First-principles data

At the DFT-r2SCAN level, B7N4P3 (space group I-4m2) (+3% [100] uniaxial strain) shows a calculated lowest direct band-gap energy E_dir of 0.876 eV.
At the DD-r2SCANH level, C6H3F5O3Se (space group P-1) shows a calculated lowest direct band-gap energy E_dir of 6.691 eV.
According to r2SCAN-L, Zr4Ru8SnGe3 (space group Pm-3m) (at the lattice parameters of Ti4Ru8SnGe3) (remark: doubtful: the gap is so narrow that the bands may be crossed or inverted) has a calculated lowest direct band-gap energy E_dir of 0.039 eV.
At the GW (G0W0@PBEsol) level, MgCdHg4Se2Te4 (space group C2) shows a calculated lowest direct band-gap energy E_dir of 2.076 eV.
At the evGW@r2SCAN level, barium zirconate (BaZrO3) (space group I4/mcm) (shear strain of +2.25% between the [100] and [001] directions) shows a calculated lowest direct band-gap energy E_dir of 5.455 eV and a median ħω of optical transitions of 10.67 eV. In experiments on unstrained BaZrO3 (cubic perovskite, Pm-3m), the smallest direct gap is 4.86 eV (UV-visible transmittance).
At the TASK level, tetragonal SrZrO3 (space group I4/mcm) (at 3 GPa) shows a calculated lowest direct band-gap energy E_dir of 5.024 eV.
According to DFT-HSE06, AlGaN2 (space group P3m1) has a calculated lowest direct band-gap energy E_dir of 3.804 eV and a mh* (harmonic average over directions) of 0.647 m0.
At the sX-LDA level, aluminum arsenate (AlAsO4) (space group Cmcm) shows a calculated lowest direct band-gap energy E_dir of 4.983 eV.
According to r2SCAN+D3(BJ), C10H9N3 (space group P-1) has a calculated lowest direct band-gap energy E_dir of 2.791 eV.
According to DFT-HSE06, PbZn3SSe3 (space group P3m1) (at the lattice parameters of PbCd3SSe3) has a calculated lowest direct band-gap energy E_dir of 1.790 eV and a mh* (harmonic average over directions) of 0.759 m0.
According to DFT-HSE06, Ba2NbIrO6 (space group Fm-3m) has a calculated lowest direct band-gap energy E_dir of 2.995 eV.
According to HISS, C17Fe5PdO16 (space group P-1) has a calculated lowest direct band-gap energy E_dir of 2.689 eV.
According to HSE06+D3(BJ), C7H8Te (space group P2_1) has a calculated lowest direct band-gap energy E_dir of 3.640 eV and a mh* (harmonic average over directions) of 2.416 m0.
According to DFT-PBEsol, In3Al2PSb4 (space group Cm) (shear strain of +4.5% between the [010] and [001] directions) has a calculated lowest direct band-gap energy E_dir of 0.165 eV.
At the SCAN level, M'-lutetium tantalate (+1.5% biaxial strain in (010), no Poisson relaxation) shows a calculated lowest direct band-gap energy E_dir of 4.793 eV.
According to HISS, Pb3Sn2Se2Te3 (space group C2/m) has a calculated lowest direct band-gap energy E_dir of 0.549 eV and a mh* (harmonic average over directions) of 0.089 m0.
At the DFT-HSE06 level, Mg3HgTi4N8 (space group P1) shows a calculated lowest direct band-gap energy E_dir of 3.277 eV.
At the TASK level, orthorhombic BeSiN2 (space group Pna21) shows a calculated lowest direct band-gap energy E_dir of 6.750 eV.
At the DFT-PBEsol level, LiAg2MoO3F3 (space group R3) shows a calculated lowest direct band-gap energy E_dir of 2.145 eV.
According to GLLB-SC, SbAs5S3Se6 (space group Cm) (-3% [100] uniaxial strain) has a calculated lowest direct band-gap energy E_dir of 0.946 eV.
At the GW (G0W0@HSE06) level, Sc2Si4O11 (space group P-1) (+1.6% [100] uniaxial strain, lateral dimensions fixed) shows a calculated lowest direct band-gap energy E_dir of 7.699 eV.
At the PBE0-1/3 level, Li9NTe3 (space group Pm-3m) shows a calculated lowest direct band-gap energy E_dir of 3.794 eV.
At the DFT (LDA) level, Ga4Te2SeS (space group Pm) (+1% [010] uniaxial strain) shows a calculated lowest direct band-gap energy E_dir of 0.251 eV.
At the GW (G0W0@HSE06) level, SbN9 (space group R-3) (at p = 0.5 GPa) shows a calculated lowest direct band-gap energy E_dir of 5.191 eV and a median ħω of optical transitions of 8.242 eV.